Computed values

When Ti2NbMoAl12 (P4/mmm, No. 123) is calculated with PET-OMat-S (machine-learned potential) (remark: without LO-TO splitting), the highest zone-center phonon frequency is 360 cm⁻¹. When sphalerite (ZnS) (+2% biaxial strain parallel to (001)) is calculated with DFT-PBEsol (remark: without LO-TO splitting), the highest zone-center phonon frequency is 274 cm⁻¹. In experiments on unstrained ZnS (F-43m), the highest zone-centre phonon is 277.5 cm⁻¹ (16 K, Raman scattering). We ran DFT-PBE on Mg2HfTiO6 (Pmm2, No. 25) (remark: without LO-TO splitting) and found that its highest zone-center phonon frequency is 818 cm⁻¹. When Ga4Al3As7 (Cm) (Cm order with 48% unlike pairs) is calculated with GFN1-xTB (tight binding) (remark: without LO-TO splitting), the highest zone-center phonon frequency is 340 cm⁻¹. When KInF4 (I-4m2) is calculated with PET-MAD-S 1.6 (machine-learned potential) (remark: without LO-TO splitting), the highest zone-center phonon frequency is 537 cm⁻¹. When In3Pb (Cmmm) (on the lattice of In3Ga) is calculated with WC (remark: without LO-TO splitting), the highest zone-center phonon frequency is 137 cm⁻¹. When trigonal Te (P3121) (+0.5% biaxial strain in the (0001) plane) is calculated with PET-MAD-S 1.6 (machine-learned potential) (remark: without LO-TO splitting), the highest zone-center phonon frequency is 139 cm⁻¹. In the lab, unstrained Te (P3221) shows a highest zone-centre phonon of 141 cm⁻¹ (Raman at room temperature). When wurtzite GaN (P6_3mc, No. 186) (pressure: 10 GPa) is calculated with Tersoff (force field) (remark: without LO-TO splitting), the highest zone-center phonon frequency is 839 cm⁻¹. In the lab, GaN (P63mc) at ambient pressure shows a highest zone-centre phonon of 692 cm⁻¹ (300 K, inelastic x-ray scattering). We ran DFT-r2SCAN on EuH2 (Fm-3m, No. 225) (remark: without LO-TO splitting) and found that its highest zone-center phonon frequency is 960 cm⁻¹. We ran PET-OMat-S (machine-learned potential) on cubic ScN ([110]–[001] shear strain: +3.38%) (remark: without LO-TO splitting) and found that its highest zone-center phonon frequency is 279 cm⁻¹. Experimentally, ScN (Fm-3m) has a highest zone-centre phonon of 340.7 cm⁻¹ (film, spectroscopic ellipsometry). We ran DFT (LDA) on PtS2 (P-3m1, No. 164) (remark: without LO-TO splitting) and found that its highest zone-center phonon frequency is 338 cm⁻¹. As measured, PtS2 (P-3m1) has a highest zone-centre phonon of 343 cm⁻¹ (film, Raman). We ran MACE-MPA-0 (machine-learned potential) on CoNi2TeO6 (R3) (remark: without LO-TO splitting) and found that its highest zone-center phonon frequency is 655 cm⁻¹.